Q: What does r2SCAN give for zinc-blende Si0.5Ge0.5?
A: The calculated VBM–CBM gap is 0.77 eV.
Experimentally, Si0.5Ge0.5 (alloy, amorphous) has an optical gap of 1.45 eV (film, hydrogenated a-Si,Ge:H, about 50 at.% Ge, glow discharge, Tauc plot).

Q: What does PBEsol give for SrRuO3 (I4/mcm) (-2% biaxial strain in the (001) plane)?
A: The calculated VBM–CBM gap is 0.00 eV.
Experimentally, unstrained SrRuO3 (Pnma) has a band gap of 0 eV (a metal, no gap).

Task: estimate the PBEsol result for CuGa2SiN4 (P-6m2) (+1.5% biaxial strain in the (0001) plane).
Answer: calculated VBM–CBM gap 0.00 eV

Q: What does rev-vdW-DF2 give for hexagonal GaTe (P63/mmc) (remark: doubtful: the gap is so narrow that the bands may be crossed or inverted)?
A: The calculated VBM–CBM gap is 0.04 eV.
Experiment gives GaTe (P63/mmc) a smallest direct gap of 1.45 eV (film, optical transmission).

Task: estimate the HSE06 result for a 2D slab of InSbTe3.
Answer: calculated VBM–CBM gap 0.81 eV

Q: What does PBE give for La2AgGaSb4 (P-4m2)?
A: The calculated VBM–CBM gap is 0.00 eV.

Task: estimate the PBE result for Hf2TiMoN4 (P4mm).
Answer: calculated VBM–CBM gap 0.00 eV

Q: What does PBE give for Hf3V2N5 (R-3m)?
A: The calculated VBM–CBM gap is 0.00 eV.